With BEEF-vdW, we obtain for MgZn3S2Se2 (space group R3m, no. 160) (+0.5% strain applied along the [0001] axis) a calculated band gap of 1.4 eV.

Calculations on BiCuHfS4 (space group Imma, no. 74) with hybrid DFT (HSE06) yield a calculated band gap of 1.2 eV.

With SCAN, we obtain for VGeBi (space group I4mm, no. 107) a calculated band gap of 0.0 eV.

Calculations on TlSbF6 (space group R-3m, no. 166) ([1-100]–[11-20] shear strain: +1.5%) with hybrid DFT (HSE06) yield a calculated band gap of 5.8 eV.

With hybrid DFT (HSE06), we obtain for CaInGeH (space group P3m1, no. 156) a calculated band gap of 0.9 eV.

With hybrid DFT (HSE06), we obtain for ScZn2SbS3O3 (space group P1) a calculated band gap of 2.0 eV.

With AM05, we obtain for VPd2 (space group Immm, no. 71) (-1.6% strain applied along the [001] axis) a calculated band gap of 0.0 eV.

Calculations on LaAgMo2O8 (space group I-4, no. 82) (at 15 gigapascals) with hybrid DFT (HSE06) yield a calculated band gap of 3.4 eV.

With hybrid DFT (HSE06), we obtain for MgPb3Sn2Se6 (space group P3m1, no. 156) a calculated band gap of 0.3 eV.

With hybrid DFT (HSE06), we obtain for CaMnS2O8 (space group C2/m, no. 12) a calculated band gap of 6.0 eV.

With AM05, we obtain for MnP-type NiSi (space group Pnma) (+2.25% uniaxial strain along [010]) a calculated band gap of 0.0 eV. As measured, unstrained NiSi (Pnma) has a band gap of 0 eV (a metal, no gap).

Calculations on Y2Ag3AuIn2 (space group P-4m2, no. 115) with hybrid DFT (HSE06) yield a calculated band gap of 0.0 eV.

With HISS, we obtain for Cd4ZnS4Te (space group I-4m2) a calculated band gap of 1.6 eV.

With hybrid DFT (HSE06), we obtain for Al3PSb2 (space group Imm2, no. 44) a calculated band gap of 1.5 eV.

With DFT (r2SCAN), we obtain for CsK4H5 (space group C2/m, no. 12) (-1.5% (001) biaxial strain) a calculated band gap of 3.3 eV.

Calculations on Mo2P3 (space group P-6m2) with HSE12s yield a calculated band gap of 0.0 eV.

With hybrid DFT (HSE06), we obtain for MgLaScCd (space group F-43m, no. 216) a calculated band gap of 0.0 eV.

Calculations on CaZn3W4O16 (space group P2, no. 3) with hybrid DFT (HSE06) yield a calculated band gap of 4.6 eV.

Calculations on CaPdSb2O6 (space group R3) (on the lattice of CaPdBi2O6) with HISS yield a calculated band gap of 2.6 eV.

Calculations on Bi3SbSe2Te4 (space group Pm) with r2SCAN+D3(BJ) yield a calculated band gap of 0.5 eV.

With rMS-RPBEl, we obtain for B-type Sc2O3 (space group C2/m) (-1.5% uniaxial strain along [001]) a calculated band gap of 4.0 eV. When unstrained Sc2O3 (Ia-3) is measured, the band gap is 6.0 eV (approximate).

With hybrid DFT (HSE06), we obtain for BaSrHf3Se8 (space group Cm, no. 8) (constrained to the BaSrHf3S8 lattice) a calculated band gap of 1.7 eV.

With evGW0@PBEsol, we obtain for Cs2SrZn2S4 (space group C2/m, no. 12) a calculated band gap of 3.8 eV.

Calculations on MnNi3Ga2 (space group P-3m1, no. 164) (+1.5% (0001) biaxial strain) with AM05 yield a calculated band gap of 0.0 eV.